First-principles data

Ti4NiC2 (I4/mmm) by r2SCAN -> maximum local moment m_max 0.79 μB, magnetic polarization J 0.00 T, absolute value of the spin polarization at EF 0.00 %, E(lowest non-FM order) − E(FM) -15 meV per magnetic atom
Cr3CsO8 (Pnma) by r2SCAN+U -> maximum local moment m_max 2.31 μB, magnetic polarization J 0.00 T, E(lowest non-FM order) − E(FM) -7 meV per magnetic atom
FeSbTe (P21/c) by r2SCAN -> maximum local moment m_max 1.51 μB, magnetic polarization J 0.00 T, absolute value of the spin polarization at EF 0.00 %, E(lowest non-FM order) − E(FM) -44 meV per magnetic atom
Cd11Pt(CN2)12 (C2/m) by B3LYP (remark: the magnetic order is undecided) -> maximum local moment m_max 1.19 μB, magnetic polarization J 0.04 T
FeCu16Sr7O24 (Cm) by r2SCAN+U (remark: the magnetic order is undecided) -> maximum local moment m_max 3.46 μB, magnetic polarization J 0.07 T, E(lowest non-FM order) − E(FM) -111 meV per magnetic atom
Fe3NiN (Pm-3m) by r2SCAN -> maximum local moment m_max 2.57 μB, magnetic polarization J 1.94 T, absolute value of the spin polarization at EF 72 %, E(lowest non-FM order) − E(FM) 102 meV per magnetic atom; vs expt.: saturation moment per atom 1.44 μB
Zn3Co (P63/mmc) by r2SCAN -> maximum local moment m_max 1.50 μB, magnetic polarization J 0.00 T, absolute value of the spin polarization at EF 0.00 %, E(lowest non-FM order) − E(FM) -68 meV per magnetic atom
ZnRhLa2 (Amm2) by r2SCAN (remark: the magnetic order is undecided) -> maximum local moment m_max 0.08 μB, magnetic polarization J 0.03 T, absolute value of the spin polarization at EF 11 %
IrPtCa2O6 (C2/m) by r2SCAN -> maximum local moment m_max 0.45 μB, magnetic polarization J 0.00 T, E(lowest non-FM order) − E(FM) -14 meV per magnetic atom
VRu2Si (Fm-3m) by r2SCAN (remark: the magnetic order is undecided) -> maximum local moment m_max 0.94 μB, magnetic polarization J 0.00 T, absolute value of the spin polarization at EF 0.00 %, E(lowest non-FM order) − E(FM) -3 meV per magnetic atom
FeB31N32 (C2) by r2SCAN+rVV10 -> maximum local moment m_max 3.27 μB
AlZn2Ti2 (P4/m) by r2SCAN -> maximum local moment m_max 0.54 μB, magnetic polarization J 0.00 T, absolute value of the spin polarization at EF 0.00 %, E(lowest non-FM order) − E(FM) -12 meV per magnetic atom
V3O5 (P2/c) by r2SCAN+U -> maximum local moment m_max 1.53 μB, magnetic polarization J 0.71 T, E(lowest non-FM order) − E(FM) 9 meV per magnetic atom; vs expt.: ordered moment 1.05 μB (for V, 1.5 K, neutron powder diffraction)
Sr24Hf3ReO32 (Pm-3m) by HSEsol (remark: the magnetic order is undecided) -> maximum local moment m_max 1.53 μB, magnetic polarization J 0.03 T
VTa8Zn7O28 (P1) by PBE0 (remark: the magnetic order is undecided) -> maximum local moment m_max 2.12 μB, magnetic polarization J 0.06 T
Pd2CeGe2 (I4/mmm) by r2SCAN -> maximum local moment m_max 0.96 μB, magnetic polarization J 0.00 T, absolute value of the spin polarization at EF 0.00 %, E(lowest non-FM order) − E(FM) -23 meV per magnetic atom; vs expt.: ordered moment 0.85 μB (ThCr2Si2-type tetragonal, powder, for Ce, 1.8 K, neutron diffraction)